Computed values

Calculations on Fe3Al5 in P4/mmm, #123 with r2SCAN yield a K0 of 169 GPa. With PBEsol, we obtain for Heusler VCo2Ga a mean atomic volume of 11.5 Å³/atom. In experiments on it, the volume is 12.08 Å³/atom (diffraction).